First-principles data

Within DFT (PBE), O4 Ti1 V1 (space group I-4m2) (remark: doubtful: differences from other cells or methods may come from unequal k-meshes, smearings or other settings) is found to have a spin polarisation near the Fermi level of 95.46 %.

Within DFT (PBEsol), Si5 Sn3 (space group Cm) is found to have a formation energy of 0.1 eV/atom.

Ge1 In4 O8 (space group C2/m) was studied in HSE06@PBE, where its calculated Eg (direct) equals 2.838 eV.

titanium dioxide (space group P3_121) (-1% biaxial strain in the (0001) plane) was studied in DFT (PBEsol), where its strain-induced change in total energy equals 0.946 meV per atom and its average in-plane normal stress (+ tensile, − compressive) equals -0.665 GPa.

TaMoS2Se2 (space group P3m1) (-2.25% biaxial strain in the (0001) plane, other dimensions held) was studied in DFT-LDA, where its calculated band gap equals 0.0 eV.

Within DFT (PBEsol), Au1 In3 Ni4 (space group P-6m2) (at 5 GPa) is found to have a net spin moment of 0.2 μ_B/atom.

Cu2 Ge1 Pb1 Se4 (space group I-4) was studied in DFT (PBE), where its formation energy equals -0.2 eV/atom.

Au3 Ni3 Sn2 (space group P-6m2) was studied in MACE-MPA-0 (machine-learned potential), where its volume equals 17 A^3/atom.

Within DFT (PBE), Pd2 Rh1 (space group C2/m) (-2.25% uniaxial strain along [100], other dimensions held) is found to have a D(E) averaged from about 0.2 eV below to about 0.2 eV above EF of 1.927 states/eV per atom, a strain-induced change in total energy of 7.575 meV per atom and a uniaxial stress (tension positive) of -7.696 GPa.

Within PET-OMat-S+D3(BJ) (machine-learned potential), Cu1 Ga1 S1 Se1 (space group Cc) (at 2 GPa) is found to have a volume of 19 A^3/atom.

Co1 Mn1 Pt1 (space group I4mm) was studied in DFT (PBEsol), where its ρ equals 13.58 g/cm³.

Ir1 Mn1 (space group P4/mmm) (-1.5% uniaxial strain along [110]) was studied in DFT-LDA, where its average transverse strain equals 0.488 %.

Re2 S1 Se3 (space group P3m1) was studied in DFT (PBE) (remark: doubtful: it includes the strain energy of another functional's geometry), where its formation energy equals -0.1 eV/atom.

I1 Pb1 Sc1 Se2 (space group I-4m2) was studied in DFT (PBEsol), where its volume equals 34 A^3/atom.

S3 Se1 Sn2 (space group Cm) was studied in HSE06@PBE, where its calculated band gap equals 1.3 eV.

Within rev-vdW-DF2, Mo4 Se3 Te5 (space group Pm) (-2% biaxial strain in the (001) plane) (remark: doubtful) is found to have a me* of 0.46 m_e.

As2 Fe1 V1 (space group Pmn2_1) was studied in MACE-MPA-0 (machine-learned potential), where its bulk modulus equals 117 GPa.

hexagonal cadmium sulfide (-1.6% biaxial strain in the (0001) plane) was studied in DFT (PBE), where its cell parameter a equals 4.133 Å, its c lattice constant equals 6.931 Å, its ρ equals 4.679 g/cm³, its average nearest-neighbor distance equals 2.551 Å, its distance from sulfur to the closest atom in its first coordination shell equals 2.551 Å and its longest S bond length in the first coordination shell equals 2.564 Å. Measurements on unstrained CdS (P63mc) find a = 4.137, c = 6.716 Å (300 K) and a density of 4.9 g/cm³.

Co3 Ni1 Si4 (space group R3) was studied in MACE-MPA-0 (machine-learned potential), where its volume equals 11 A^3/atom.

Within DFT (PBEsol), SrZrO3 (space group Amm2) is found to have a volume of 14 A^3/atom. Experimentally, SrZrO3 (Pnma) has a volume of 13.79 Å³/atom (diffraction).

Be2 C1 Ge1 (space group P6_3/mmc) was studied in PET-OMat-S (machine-learned potential) (remark: doubtful: it relaxed to a cell whose proportions differ from the given one's by over 8%; without LO-TO splitting), where its highest-frequency Γ mode without LO–TO splitting equals 866 cm⁻¹.

Within SevenNet-l3i5 (machine-learned potential), Al2 As1 B1 Sb2 (space group P3m1) (remark: without LO-TO splitting) is found to have a highest-frequency Γ mode without LO–TO splitting of 380 cm⁻¹.

Al1 Ga1 (space group R-3m) (-3% biaxial strain in the (0001) plane) was studied in DFT (PBEsol) (remark: doubtful: the k-mesh, or the interpolation on it, may be too coarse), where its c lattice constant equals 14.36 Å, its ρ equals 4.773 g/cm³, its average nearest-neighbor distance equals 2.849 Å, its distance from aluminum to the closest atom in its first coordination shell equals 2.849 Å, its longest Al bond length in the first coordination shell equals 2.904 Å and its strain perpendicular to the (0001) plane equals 5.509 %.

Within rVV10, Ga1 In1 Sc2 Se6 (space group R3) (-1% biaxial strain in the (0001) plane) is found to have a calculated band gap of 0.2 eV.